Computed values

With N12-SX, we obtain for monoclinic C₁₁H₇N (space group No. 4) (at 3 GPa) a calculated VBM–CBM gap of 3.20 eV.
Calculations on orthorhombic CFN (space group No. 44) with r2SCAN+D3(BJ) yield a calculated VBM–CBM gap of 6.42 eV.
Calculations on trigonal SrMnWO₆ (space group No. 149) with DFT-HSE06 yield a calculated VBM–CBM gap of 3.75 eV.
Calculations on rhombohedral CB₄Cl₆O (space group No. 160) ([0001], [112̄0] shear strain component = +3%) with HSE06+D3 yield a calculated VBM–CBM gap of 5.39 eV.
With HSE12s, we obtain for cubic inverse perovskite Ca₃GeO (+1% (001) biaxial strain) a calculated VBM–CBM gap of 0.42 eV. In experiments on Ca3GeO (Imma), the optical gap is 0.8 eV (from a Tauc plot for a direct gap, at room temperature, by diffuse reflectance, on a pressed powder).
Calculations on monoclinic K₂ZrTiO₆ (space group No. 8) (uniaxial [100] strain of +1.6%, laterally clamped) with GW (G0W0@r2SCAN) yield a calculated VBM–CBM gap of 4.33 eV.
Calculations on monoclinic S (space group No. 14) (at 6 GPa) with HSE12s yield a calculated VBM–CBM gap of 2.75 eV. Experimentally, S (Fddd) at ambient pressure has a band gap of 2.5 eV.
With DFT-HSE06, we obtain for trigonal Zn₇HgSe₇Te (space group No. 156) a calculated VBM–CBM gap of 1.11 eV.
Calculations on orthorhombic Ag₅Pd₃Al (space group No. 44) (+1.2% (010) biaxial strain) with OFR2 yield a calculated VBM–CBM gap of 0.00 eV.
With r2SCAN+rVV10, we obtain for BeHg3S2Se2 (space group R3m) (on the lattice of BeCd3S2Se2) a calculated VBM–CBM gap of 0.00 eV.
Calculations on monoclinic Rb₂SrSn₂Se₄ (space group No. 12) with DFT-r2SCAN yield a calculated VBM–CBM gap of 0.96 eV.
Calculations on tetragonal LuScCu₂O₂Se₂ (space group No. 99) with DFT-HSE06 yield a calculated VBM–CBM gap of 2.33 eV.
Calculations on monoclinic Ti₅Co₂ (space group No. 15) ([010] axis strained uniaxially by +1%) with DFT-PBEsol yield a calculated VBM–CBM gap of 0.00 eV.
Calculations on SrTlO6Cl (space group P312) with DFT-PBEsol (remark: doubtful: two programs disagree under PBEsol) yield a calculated VBM–CBM gap of 0.84 eV.
With DFT-PBEsol, we obtain for monoclinic Pb₃Te₂Br₂ (space group No. 12) a calculated VBM–CBM gap of 1.02 eV.
With DFT-HSE06, we obtain for monoclinic ScInO₃ (space group No. 10) a calculated VBM–CBM gap of 3.09 eV.
Calculations on cubic Sn₃P₄ (space group No. 215) (+1.6% (111) biaxial strain) with DD-RSH-CAM yield a calculated VBM–CBM gap of 1.27 eV.
Calculations on GaAl5P5As (space group P3m1) (-1.2% biaxial strain in the (0001) plane) with sX-LDA yield a calculated VBM–CBM gap of 1.48 eV.
Calculations on orthorhombic MnFe₂CoNi (space group No. 42) (uniaxial [010] strain of +2%, laterally clamped) with HSE12s yield a calculated VBM–CBM gap of 0.00 eV.
With DFT-HSE06, we obtain for orthorhombic InGa₃AsSb₃ (space group No. 25) a calculated VBM–CBM gap of 0.48 eV.
With DFT-HSE06, we obtain for trigonal CdMg₂ZnS₄ (space group No. 156) (P3m1 chemical order, 40% hetero-pairs) a calculated VBM–CBM gap of 3.08 eV.
With TASK, we obtain for monoclinic Sn₂GeSe₃ (space group No. 15) (remark: doubtful: so small a gap may close between the k-points) a calculated VBM–CBM gap of 0.09 eV.
With r2SCAN+rVV10, we obtain for rhombohedral SnGeO₃ (space group No. 148) a calculated VBM–CBM gap of 2.17 eV.
With DFT-HSE06, we obtain for YMn3Ga9 (space group C2/m) (on the lattice of YMn3Al9) a calculated VBM–CBM gap of 0.00 eV.
Calculations on monoclinic C₄H₁₁NO₂ (space group No. 14) (at 1.5 GPa) with r2SCAN+D3(BJ) yield a calculated VBM–CBM gap of 5.98 eV.
Calculations on trigonal V₃O₄Se₂ (space group No. 156) with HSE06+D3(BJ) yield a calculated VBM–CBM gap of 0.00 eV.
With DFT (LDA), we obtain for cubic TiNbZn₄ (space group No. 216) (biaxially strained by -4.5% in the (001) plane, cell otherwise fixed) a calculated VBM–CBM gap of 0.00 eV.
With HISS, we obtain for Mn₂AlB₂ MAB phase ([001] axis strained uniaxially by -2%) a calculated VBM–CBM gap of 0.00 eV. Measurements on unstrained Mn2AlB2 (Cmmm) find a band gap of 0 eV (metallic, no gap).
With PBE0, we obtain for In4SiS4 (space group Cc) a calculated VBM–CBM gap of 1.56 eV.
Calculations on monoclinic C₁₆H₈F₂N₂S₂ (space group No. 14) with PBEsol0 yield a calculated VBM–CBM gap of 1.47 eV.
Calculations on rhombohedral BeZn₄S₃Se₂ (space group No. 160) with LAK yield a calculated VBM–CBM gap of 2.65 eV.
With DFT-HSE06, we obtain for tetragonal Y₆In₂CN (space group No. 123) a calculated VBM–CBM gap of 0.00 eV.